When BaZn2As2 (Pnma) is measured, a = 10.01, b = 4.246, c = 10.91 Å (diffraction, on the paper's own axes).
Q: What does optB86b-vdW give for alpha-BaZn2As2 (Pnma)?
A: The unit cell dimension a is 9.964 Å, the cell length b is 4.247 Å and the c-axis lattice parameter is 10.876 Å.

In the lab, Cs4PbBr6 (R-3c) shows a = 13.73, c = 17.32 Å (trigonal, hexagonal setting, powder X-ray diffraction).
Task: estimate the HSE06+D3 result for rhombohedral tetracesium lead hexabromide.
Answer: unit cell dimension a 13.516 Å and c-axis lattice parameter 17.118 Å

In the lab, AsI3 (R-3) shows a = 7.19, c = 21.38 Å (DO5).
Task: estimate the SCAN result for AsI3 (R-3) (remark: it relaxed far from the starting structure).
Answer: unit cell dimension a 7.181 Å and c-axis lattice parameter 20.822 Å

Measurements on Sr3Ti2O7 (I4/mmm) find a = 3.899, c = 20.308 Å (Ruddlesden-Popper n=2).
Task: estimate the SCAN result for Ruddlesden–Popper Sr3Ti2O7 (I4/mmm).
Answer: unit cell dimension a 3.890 Å and c-axis lattice parameter 20.315 Å

Measurements on TiN (Fm-3m) find a = 4.24 Å (fcc, bulk).
Task: estimate the DFT-LDA result for titanium(III) nitride.
Answer: unit cell dimension a 4.172 Å

Measurements on ZnSiP2 (I-42d) find a = 5.399 Å.
Q: What does r²SCAN+D4 give for chalcopyrite zinc silicon diphosphide (I-42d)?
A: The unit cell dimension a is 5.357 Å and the c-axis lattice parameter is 10.433 Å.

In experiments on EuF3 (Pnma), a = 6.623, b = 7.018, c = 4.396 Å (293 K, X-ray diffraction, on the paper's own axes).
Task: estimate the AM05 result for EuF3 (Pnma).
Answer: unit cell dimension a 6.575 Å, cell length b 7.022 Å and c-axis lattice parameter 4.414 Å

As measured, YNiAl (P-62m) has a = 7.04, c = 3.84 Å (ZrNiAl type).
Task: estimate the GGA-PBE result for YNiAl (P-62m).
Answer: unit cell dimension a 7.040 Å and c-axis lattice parameter 3.837 Å

In the lab, HoRh2 (Fd-3m) shows a = 7.426 Å (C15 Cu2Mg type).
Q: What does vdW-DF3-opt2 give for HoRh2 (Fd-3m)?
A: The unit cell dimension a is 7.454 Å.

In the lab, TlPbI3 (Cmcm) shows a = 4.622, b = 14.871, c = 11.814 Å (295 K, powder X-ray diffraction, on the paper's own axes).
Q: What does OFR2 give for thallium lead triiodide (Cmcm)?
A: The unit cell dimension a is 4.585 Å, the cell length b is 14.897 Å and the c-axis lattice parameter is 11.724 Å.

As measured, RuSe2 (Pa-3) has a = 5.92 Å (C2 (pyrite type)).
Q: What does vdW-DF3-opt2 give for pyrite-type ruthenium diselenide?
A: The unit cell dimension a is 5.970 Å.

In experiments on BeBr2 (Ibam), a = 5.569, b = 10.405, c = 5.543 Å (diffraction, on the paper's own axes).
Task: estimate the vdW-DF2 result for beryllium dibromide (Ibam).
Answer: unit cell dimension a 5.648 Å, cell length b 10.600 Å and c-axis lattice parameter 5.699 Å

In experiments on ZnBr2 (I41/acd), a = 11.434, c = 21.8 Å.
Task: estimate the LAK result for zinc(II) bromide (I41/acd).
Answer: unit cell dimension a 11.399 Å and c-axis lattice parameter 22.155 Å

In experiments on CsYCdSe3 (Cmcm), a = 4.239, b = 15.819, c = 11.064 Å (153 K, diffraction, on the paper's own axes).
Task: estimate the BLYP result for CsYCdSe3 (Cmcm).
Answer: unit cell dimension a 4.395 Å, cell length b 16.826 Å and c-axis lattice parameter 11.485 Å

In experiments on GdMnO3 (Pnma), a = 5.866, b = 7.431, c = 5.318 Å (diffraction, on the paper's own axes).
Task: estimate the PBE0 result for GdMnO3 (Pnma).
Answer: unit cell dimension a 5.906 Å, cell length b 7.387 Å and c-axis lattice parameter 5.329 Å

As measured, Ir (Fm-3m) has a = 3.8 Å (fcc, X-ray diffraction).
Task: estimate the B3LYP result for iridium.
Answer: unit cell dimension a 3.885 Å

Experiment gives Cs2AgBiCl6 (Fm-3m) a = 10.777 Å (double perovskite).
Q: What does GGA-PBE give for caesium silver bismuth chloride double perovskite (Fm-3m)?
A: The unit cell dimension a is 10.953 Å.

Experimentally, BiSBr (Pnma) has a = 8.02, b = 4.01, c = 9.7 Å (diffraction, on the paper's own axes).
Task: estimate the r²SCAN0 result for demicheleite-(Br) (bismuth thiobromide) (Pnma).
Answer: unit cell dimension a 8.320 Å, cell length b 4.065 Å and c-axis lattice parameter 10.154 Å

In experiments on InAs (F-43m), a = 6.05 Å (zinc blende).
Task: estimate the LAK result for indium monoarsenide.
Answer: unit cell dimension a 6.217 Å

In the lab, Cs2Cd3Te4 (Ibam) shows a = 6.667, b = 13.01, c = 15.39 Å (diffraction, on the paper's own axes).
Task: estimate the r²SCAN result for Cs2Cd3Te4 (Ibam).
Answer: unit cell dimension a 6.810 Å, cell length b 13.285 Å and c-axis lattice parameter 15.742 Å

In experiments on Zn2SiO4 (R-3), a = 13.94, c = 9.31 Å (willemite).
Task: estimate the SCAN result for zinc orthosilicate-I.
Answer: unit cell dimension a 13.921 Å and c-axis lattice parameter 9.270 Å

Measurements on CdSnP2 (I-42d) find a = 5.901, c = 11.514 Å (chalcopyrite, 298 K).
Task: estimate the r²SCANh result for chalcopyrite CdSnP2 (I-42d).
Answer: unit cell dimension a 5.922 Å and c-axis lattice parameter 11.564 Å

Experimentally, FeSO4·H2O (C2/c) has a = 7.086, b = 7.554, c = 7.78 Å (monoclinic kieserite type (alpha), single crystal, 293 K, C2/c setting, single-crystal XRD, on the paper's own axes).
Task: estimate the PBE+U result for szomolnokite (FeSO4·H2O) (C2/c).
Answer: unit cell dimension a 6.952 Å, cell length b 7.923 Å, c-axis lattice parameter 7.804 Å and β angle 115.18 deg

In the lab, AgBiP2S6 (P-1) shows a = 6.383, b = 7.144, c = 9.537 Å (single crystal, 298 K, single-crystal X-ray diffraction, on the paper's own axes).
Task: estimate the rVV10 result for AgBiP2S6 (P-1).
Answer: unit cell dimension a 6.507 Å, cell length b 7.219 Å, c-axis lattice parameter 9.667 Å, angle between the b and c axes 91.64 deg, β angle 91.54 deg and unit-cell parameter γ 95.08 deg

In the lab, Ba (Im-3m) shows a = 5.02 Å (bcc, 298 K).
Task: estimate the GGA-PBE result for bcc elemental barium.
Answer: unit cell dimension a 5.019 Å

Experimentally, Mn4Nb2O9 (P-3c1) has a = 5.327, c = 14.308 Å (powder, 295 K, X-ray diffraction).
Task: estimate the GGA-PBE result for Mn4Nb2O9 (P-3c1).
Answer: unit cell dimension a 5.294 Å and c-axis lattice parameter 14.450 Å

Measurements on SrCu2O2 (I41/amd) find a = 5.469, c = 9.826 Å (powder).
Q: What does RPBE give for SrCu2O2 (I41/amd)?
A: The unit cell dimension a is 5.669 Å and the c-axis lattice parameter is 9.866 Å.

In the lab, MgB2 (P6/mmm) shows a = 3.086, c = 3.524 Å (hexagonal).
Q: What does r²SCAN-L give for hexagonal magnesium diboride?
A: The unit cell dimension a is 3.063 Å and the c-axis lattice parameter is 3.485 Å.

Experimentally, LaNi12B6 (Cmc21) has a = 9.598, b = 7.414, c = 11.075 Å (diffraction, on the paper's own axes).
Q: What does PBE+D3 give for LaNi12B6 (Cmc21)?
A: The unit cell dimension a is 9.521 Å, the cell length b is 7.340 Å and the c-axis lattice parameter is 10.969 Å.

As measured, CaTa4O11 (P6322) has a = 6.23, c = 12.22 Å (calciotantite).
Q: What does vdW-DF3-opt2 give for CaTa4O11 (P6322)?
A: The unit cell dimension a is 6.229 Å and the c-axis lattice parameter is 12.332 Å.

As measured, BaCuSF (P4/nmm) has a = 4.123, c = 9.033 Å.
Q: What does vdW-DF-cx give for barium copper sulfide fluoride (P4/nmm)?
A: The unit cell dimension a is 4.060 Å and the c-axis lattice parameter is 8.949 Å.

Measurements on Ag (Fm-3m) find a = 4.086 Å (fcc).
Task: estimate the LAK result for metallic silver.
Answer: unit cell dimension a 4.261 Å